DFT results

compound  symmetry  system  measured  functional  volume [Å³ per atom]
MoNbSe₃Te  P3m1, no. 156  -  -  r2SCAN+D3(BJ)  22.4
Sr8RuIr3  Pm-3m  -  -  HISS  31.7
WV₄Ti  F4̄3m, no. 216  +2% biaxial strain in the (001) plane  -  HSE06  14.3
Ga₃Ir₃TiHf₂Mg₃  Imm2, no. 44  +3.6% biaxial strain in the (001) plane  -  vdW-DF2  17.3
WS₂  R3̄m, no. 166  -  WS2 (R3m): volume 17.74 Å³/atom (diffraction)  LDA  16.6
Al₅InPAs₅  Pmm2, no. 25  at 4 GPa  -  PET-OMAD-S (machine-learned potential)  22.1
In₅PSb₄  R3m, no. 160  -  -  PBEsol  32.7
Ba2Ag2S2Se  C2/m  -  -  LDA  26.7
BaZnGe  P63/mmc  +0.8% biaxial strain in the (0001) plane  unstrained BaZnGe (P63/mmc): volume 27.68 Å³/atom (diffraction)  MACE-MPA-0 (machine-learned potential)  28.7
Ga₃P₂Sb  I4̄m2, no. 119  at 1.5 GPa  -  r2SCAN  22.4
CsBr₂  C2/m, no. 12  -  -  r2SCAN  45.3
Hg4SeTe3  P3m1  -  -  PBEsol  33.1
chalcopyrite GaAgSe₂  I4̄2d, no. 122  -  volume 24.42 Å³/atom (diffraction)  PET-OMAD-S (machine-learned potential)  24.3
HgCs₂Po₂  C2/m, no. 12  +1% uniaxial strain along [001]  -  PET-MAD-S 1.6 (machine-learned potential)  52.2
BiPbK₂Sb  Ima2, no. 46  -  -  r2SCAN+SOC  43.0
PdPtScY  F4̄3m, no. 216  -  -  HSE06  19.6
CaZnSbH  R-3m  -  -  r2SCAN  21.0
Rh₂MgSrN₂  P4/mmm, no. 123  -  -  WC  15.9
Cu₄Pt₂Ba  I4/mmm, no. 139  -  -  SCAN  15.7
NbTa2  Fd-3m  -  -  HSE06  18.7
2H-SiGe  -  -  -  MS2  21.4
YSF  Pnma, no. 62  -3% biaxial strain in the (001) plane  unstrained YSF (P63/mmc): volume 19.75 Å³/atom (diffraction)  r2SCAN+D3(BJ)  19.3
PbHgO₃  R3c, no. 161  -  -  PBEsol  14.1
Ga₂Zn₂GdSr  P3̄m1, no. 164  -  -  r2SCAN  22.6
CaCd2ZnSe4  R3m  -  -  PBEsol  28.0
Al₃GaN₃As  P3m1, no. 156  -0.8% biaxial strain in the (0001) plane  -  PBEsol  12.9
HfW2N  P4/nmm  -  -  OFR2  13.7
Cu₄RhSc  F4̄3m, no. 216  -  -  SOGGA  12.9
CrZrN  P4/nmm, no. 129  -  -  LDA  11.7
corundum-type Ti₂O₃  -  -  volume 10.53 Å³/atom (diffraction)  GFN1-xTB (tight binding)  9.5
Al₂Mg₂S₂Se₃  P3̄m1, no. 164  -  -  PET-OMat-S+D3(BJ) (machine-learned potential)  21.7
Ta₂W₂Si₇Ge  I4mm, no. 107  -  -  PBEsol  14.0